Formula; Symmetry; Case; Method; Remark; Magnetic moment [μB/atom]; observed
V6O7F5; Amm2; Amm2 order with 43% unlike pairs; DFT-PBEsol; -; 0.61; -
orthorhombic Pb2Mn2PAs; Pmm2; -; DFT-PBEsol; -; 0.00; -
cubic CoGa; Pm-3m; cell parameters taken from CoFe; DFT-r2SCAN; -; 0.10; -
monoclinic RuIr4Co3; P2; under +2.25% shear between [001] and [010]; DFT-PBE; -; 0.59; -
cubic Fe3RhN; Pm-3m; under biaxial strain of +1.6% in the (111) plane; DFT-PBE; -; 1.50; unstrained Fe3RhN (Pm-3m): saturation moment per atom = 1.66 μB (powder, saturation magnetisation)
orthorhombic Mn2AuAl; Pmmm; (001)-plane biaxial strain: +1.5%, cell clamped out of plane; DFT-r2SCAN; -; 1.80; -
trigonal Fe5Mn; P-3m1; -; DFT-PBEsol; doubtful; 0.86; -
tetragonal Mn2FeCo; P4/mmm; -; PBE+rVV10L; -; 1.76; -